antifluorite K2O [Fm-3m] | HSE06 | theoretical Eg (direct): 3.58 eV | ρ: 2.39 g/cm^3 [measured: density = 2.32 g/cm³ (cubic, 293 K, listed as specific gravity)]
triclinic AlO(OH)·H2O [P1] | r2SCAN+rVV10 | volume per atom: 7.1 Å3/atom [measured: AlH3O3 (P21/c): volume = 7.64 Å³/atom (diffraction)]
orthorhombic YPtSi3 [Cmmm] | r2SCAN | volume per atom: 18.0 Å3/atom
orthorhombic YMnIn [Imma], double counting: fixed, kelvin: 600 | PBEsol+DMFT at 600 K with a fixed double counting | DMFT magnetic-ion character of the band-edge states (lesser of the two edge values, 0 if there is no gap or a broad band defines it): 0.0 %
rhombohedral UB [R-3m] | r2SCAN | ΔEf: -0.33 eV/atom
hexagonal Ca2NI [P63/mmc] | HSE06 | theoretical energy band gap: 3.42 eV
tetragonal K2MgFeF6 [P4/mmm] | r2SCAN | theoretical energy band gap: 1.31 eV
orthorhombic Ca2CrO4 [Pnma] | r2SCAN+U | ρ: 3.23 g/cm^3
tetragonal LiMnVF6 [P42nm] | r2SCAN | ρ: 3.62 g/cm^3 | decomposition energy (negative if stable): -4 meV per atom | cohesive energy per atom: 4.78 eV/atom [measured: LiMnVF6 (trigonal, LiMnGaF6 type, P321): density = 3.705 g/cm³ (X-ray density)]
hexagonal CaHSBr [P63mc] | r2SCAN+rVV10 | volume per atom: 24.4 Å3/atom
monoclinic K2BiBr6 [P21/c] | HSE06 | theoretical energy band gap: 0.50 eV
Li3Ni2SbO6 [C2/m] | r2SCAN+U | ρ: 5.26 g/cm^3 | decomposition energy (negative if stable): -28 meV per atom
orthorhombic YAcF6 [Pmn21] | r2SCAN+rVV10 | ρ: 6.57 g/cm^3 | cohesive energy per atom: 6.22 eV/atom
rhombohedral Pb2FeTaO6 [R3m] | r2SCAN+U | ρ: 9.58 g/cm^3 | decomposition energy (negative if stable): 36 meV per atom
monoclinic LaTeI [P21/c] | r2SCAN+rVV10 | ΔEf: -1.80 eV/atom
K2CoI4 [P21] | r2SCAN+U | magnetic moment: 0.00 μB/atom
RbBiF6 [R-3] | r2SCAN | ΔEf: -2.40 eV/atom
hexagonal LiMn6Bi6 [P-62m], double counting: fixed, kelvin: 600 | PBEsol+DMFT at 600 K with a fixed double counting | DMFT magnetic-ion character of the band-edge states (lesser of the two edge values, 0 if there is no gap or a broad band defines it): 0.0 %
orthorhombic AgBaGdTe3 [Cmcm] | r2SCAN+rVV10 | theoretical energy band gap: 1.08 eV
orthorhombic MnRuSi [Pnma] | r2SCAN | magnetic moment: 0.00 μB/atom
monoclinic TlAg3O3 [C2/c] | r2SCAN | magnetic moment: 0.00 μB/atom
rhombohedral Mn3Cr2F12 [R-3] | r2SCAN+U | magnetic moment: 0.00 μB/atom
orthorhombic Ca2Lu2O5 [Cmcm] | r2SCAN | volume per atom: 13.5 Å3/atom
monoclinic K2Cu2ThS4 [C2/m] | r2SCAN | volume per atom: 23.2 Å3/atom